Q: What does hybrid DFT (HSE06) give for BiCuMg2W4O16 [P2/c]?
A: The net spin moment is 0.00 μB/atom.

Q: What does DFT (r2SCAN) give for Bi4Ti3O12 [I-43d]?
A: The net spin moment is 0.00 μB/atom.

Task: estimate the hybrid DFT (HSE06) result for KMgBi [P6_3/mmc].
Answer: calculated lowest direct bandgap 0.67 eV and calculated band gap including spin-orbit coupling 0.00 eV
Experiment gives KMgBi (P4/nmm) a band gap of 0.02 eV (single crystal, 5.2 K, scanning tunnelling spectroscopy).

Task: estimate the r2SCAN+rVV10 result for ordered AlSb0.5As0.5 [Pmm2].
Answer: shear modulus G 38 GPa and Young's modulus 95 GPa

Q: What does DFT (r2SCAN) give for NiPdGe [P-62m]?
A: The average volume per atom is 13.4 Å³ per atom.

Q: What does a learned potential, on a structure that the potential relaxed and DFT didn't give for Ti7C4Bi3 [Immm]?
A: The volume after relaxation with a machine-learning interatomic potential instead of DFT is 15.90 Å³ per atom, the MLIP formation energy (MLIP-relaxed structure, no DFT relaxation) is -0.635 eV atom⁻¹ and the ΔE_MLIP vs. competing phases (MLIP-relaxed, not DFT-relaxed) is 23 meV/atom.

Q: What does DFT (r2SCAN) give for La3SiN4 [I4/mcm]?
A: The ρ_calc is 6.57 g/cm3, the energy relative to competing phases is 77 meV/atom, the E_coh per atom is 5.91 eV atom⁻¹ and the electronic DOS g(EF) is 0.15 per eV per atom.

Q: What does DFT (r2SCAN) give for a (010)-oriented SrSc3HfInCON surface [Cmcm]?
A: The work function is 1.85 eV.

Q: What does DFT (r2SCAN) give for a neutral N-site vacancy in Mn4VN5 [I-4]?
A: The net magnetic moment of the vacancy supercell relative to the pristine supercell is 0.86 μB.

Task: estimate the DFT (r2SCAN) result for Co9Se6S2 [Fm-3m].
Answer: net spin moment 0.00 μB/atom

Task: estimate the DFT (r2SCAN) result for LiGdCu8Sb6F48 [R-3].
Answer: shear modulus G 12 GPa and Young's modulus 31 GPa

Task: estimate the DFT (r2SCAN) result for a (100)-oriented Ti13Rh4Pt15N6 surface [Pm-3m].
Answer: surface energy γ 2.07 J/m²

Task: estimate the DFT (r2SCAN) result for BaAl2ZrO6 [C2/c].
Answer: formation energy per atom -3.42 eV atom⁻¹

Q: What does DFT (r2SCAN) give for Fe3Pt5Si [P4/mmm]?
A: The ρ_calc is 14.92 g/cm3, the energy relative to competing phases is 21 meV/atom, the E_coh per atom is 5.69 eV atom⁻¹ and the electronic DOS g(EF) is 0.44 per eV per atom.

Task: estimate the DFT (r2SCAN) result for Bi3VO7 [P-1].
Answer: calculated VBM–CBM gap 2.94 eV

Task: estimate the DFT (r2SCAN) result for the (100) surface of o'-P2O5 [Pnma].
Answer: surface energy γ 0.23 J/m²

Q: What does r2SCAN+rVV10 give for T2-MgAl2C2 [P-3m1]?
A: The formation energy per atom is -0.20 eV atom⁻¹.

Task: estimate the DFT (r2SCAN) result for a (023)-oriented Sc4SiS2 surface [Cmcm].
Answer: work function 3.14 eV

Q: What does DFT (r2SCAN) give for LuY2PtC [Cmcm]?
A: The average volume per atom is 21.1 Å³ per atom.

Q: What does derived from HSE06, and from the study of self-trapping (r2SCAN, with the carrier's self-interaction removed), with any spin-orbit correction give for K2TiO2(O2) [C2/c]?
A: The calculated conduction band minimum relative to the small hole polaron level, with any spin-orbit correction to Eg is 2.06 eV.

Q: What does hybrid DFT (HSE06) give for ordered Cd0.25Zn0.75SnN2 [P-4]?
A: The calculated band gap including spin-orbit coupling is 1.03 eV.

Task: estimate the r2SCAN+rVV10 result for CsBa4LaSi6 [Pmmn].
Answer: formation energy per atom -0.49 eV atom⁻¹

Q: What does r2SCAN+rVV10 give for K3Mn2H2F5 [Immm]?
A: The average volume per atom is 14.4 Å³ per atom.

Q: What does DD-RSH-CAM give for Mg11Al2O2(NH)2(CN2)9Cl2 [P-3m1]?
A: The calculated DD-RSH-CAM band gap is 2.29 eV.

Q: What does r2SCAN+rVV10 give for Na2Zr3O2N2 [P-3m1]?
A: The formation energy per atom is -2.11 eV atom⁻¹.

Q: What does DFT (r2SCAN) give for a (-311)-oriented Tl7Sc9O24 surface [P-1]?
A: The surface energy γ is 0.87 J/m².

Task: estimate the G₀W₀@r2SCAN result for SrC2 [P3_121] (start: r²SCAN, carriers: electrons).
Answer: G0W0 electron effective mass along the lightest direction 0.51 mₑ, electron effective mass m* from one-shot GW along the axis of largest mass 0.70 mₑ, assured m*_DOS,e (G₀W₀) 1.33 mₑ, G0W0 Fermi surface complexity factor for electrons 3.7 and assured electron complexity factor (G0W0) 3.7

Q: What does DFT (r2SCAN) give for V10Re3Fe3Sb2 [I4/mmm]?
A: The net spin moment is 0.00 μB/atom.

Task: estimate the r2SCAN+U result for ordered W0.5Mo0.5O3 [P2_1/m].
Answer: net spin moment 0.00 μB/atom

Task: estimate the HSE06+TS (on r2SCAN+rVV10's structures) result for NaSnP [P6_3mc] (scheme: MBD-FI, parts: layers) (remark: unreliable with an alkali metal).
Answer: HSE06+TS exfoliation energy 100.8 meV/Å^2

Q: What does DFT (r2SCAN) give for TiVMnFe [F-43m] (no spin)?
A: The ρ_calc is 7.18 g/cm3, the E_coh per atom is 4.45 eV atom⁻¹ and the electronic DOS g(EF) is 0.234 per eV per atom.

Task: estimate the DFT (r2SCAN) result for Ca2Ge3O8 [C2/m].
Answer: average volume per atom 11.6 Å³ per atom